- C₅H₄Br₂OS₂ (space group C2/c), at a pressure of 4 GPa: r2SCAN+D3(BJ) a-axis lattice constant 14.19 Å, unit-cell parameter b 7.628 Å, lattice parameter c 6.674 Å, theoretical density 2.900 g/cm^3, mean NN distance 1.359 Å, d_min(S–first shell) 1.726 Å; vs observed: C5H4Br2OS2 (C2/c): a = 14.903, b = 7.88, c = 7.401 Å (single crystal, 100 K, single-crystal diffraction, on the paper's own axes)
- NiV₂TiSi₂ (space group R-3m): PET-OMat-S (machine-learned potential) volume 15.6 A^3/atom
- Pt₇Zr (space group I4/mmm): EAM (force field) (remark: without LO-TO splitting) highest phonon wavenumber at q = 0 (without LO–TO splitting) 189 1/cm
- Ga₂Pb (space group I4/mmm): r2SCAN N(E) within ~0.2 eV of EF 0.453 states/eV per atom, Voigt–Reuss–Hill shear modulus 4.46 GPa, Young's modulus E in the Hill approximation 12.97 GPa, single-crystal elastic constant C11 51.41 GPa, single-crystal elastic constant C12 46.19 GPa, single-crystal elastic constant C13 44.55 GPa
- AlAgGeO₄ (space group I-4), I-4 ordered phase, 100% dissimilar pairs: r2SCAN volume 14.3 A^3/atom
- Ga5Sb3N7As (space group P3m1): rVV10 N(E) within ~0.4 eV of EF 0.306 states/eV per atom
- Zn6S3Se2Te (space group R3m): PBEsol formation enthalpy -0.65 eV per atom
- Ta3Co5 (space group Cmmm), -1.2% uniaxial strain along [010]: EAM (force field) (remark: doubtful: it relaxed to a cell whose proportions differ from the given one's by over 8%) volume 13.0 A^3/atom